{"formula": "Ni2CuSn", "sg": "F-43m", "case": "at 6 GPa", "xc": "r2SCAN+rVV10", "average volume per atom [Å3/atom]": 12.5, "expt.": "Ni2CuSn (Fm-3m) at ambient pressure: volume = 13.05 Å³/atom (diffraction)"}
{"formula": "AgLiKI3", "sg": "Pmm2", "xc": "PBE+D3", "average volume per atom [Å3/atom]": 35.9}
{"formula": "ZnPbSeTe", "sg": "R3m", "xc": "DFT-PBE", "average volume per atom [Å3/atom]": 30.4}
{"formula": "ordered BiTe0.5Se0.5", "sg": "P3m1", "case": "uniaxial strain ∥ [1-100]: -1.5%", "xc": "PBE+D3(BJ)", "average volume per atom [Å3/atom]": 31.1}
{"formula": "Janus SnSSe", "xc": "PET-MAD-S 1.6+D3(BJ) (machine-learned potential)", "average volume per atom [Å3/atom]": 24.4}
{"formula": "ordered Ga0.5Al0.5Bi", "sg": "P-4m2", "case": "uniaxial strain ∥ [001]: +2%", "xc": "DFT-PBE", "average volume per atom [Å3/atom]": 33.7}
{"formula": "PtCo2Fe", "sg": "Fm-3m", "xc": "DFT (LDA)", "average volume per atom [Å3/atom]": 11.7}
{"formula": "Hf2TiO6", "sg": "I4/mmm", "case": "at 8 GPa", "xc": "PET-OMAD-S (machine-learned potential)", "average volume per atom [Å3/atom]": 9.8}
{"formula": "Pd9PtFe2", "sg": "P4/mmm", "xc": "DFT (LDA)", "average volume per atom [Å3/atom]": 13.8}
{"formula": "Al4Sb3As", "sg": "Amm2", "xc": "DFT-PBE", "average volume per atom [Å3/atom]": 28.5}
{"formula": "Cu2O", "sg": "Pn-3m", "case": "-1.2% biaxial strain in the (111) plane", "xc": "rigid-ion Morse (force field)", "average volume per atom [Å3/atom]": 12.9, "expt.": "unstrained Cu2O (Pn-3m): volume = 12.96 Å³/atom (diffraction)"}
{"formula": "AlAsO4", "sg": "I-4", "case": "-1.6% biaxial strain in the (001) plane", "xc": "DFT-PBE", "average volume per atom [Å3/atom]": 16.3, "expt.": "unstrained AlAsO4 (P3121): volume = 13.63 Å³/atom (293 K, diffraction)"}
{"formula": "Ti3GeO8", "sg": "P3m1", "case": "under biaxial strain of +1% in the (11-20) plane", "xc": "DFT-PBEsol", "average volume per atom [Å3/atom]": 23.7}
{"formula": "PtReS2Se2", "sg": "P3m1", "xc": "PBE+D3(BJ)", "average volume per atom [Å3/atom]": 18.6}
{"formula": "ordered MoS1.5Se0.5", "sg": "P3m1", "xc": "rev-vdW-DF2", "average volume per atom [Å3/atom]": 18.2}
{"formula": "CuAl", "sg": "Pm-3m", "case": "external pressure of 8 GPa", "xc": "PET-OMAD-S (machine-learned potential)", "average volume per atom [Å3/atom]": 12.2, "expt.": "CuAl (C2/m) at ambient pressure: volume = 14.03 Å³/atom (diffraction)"}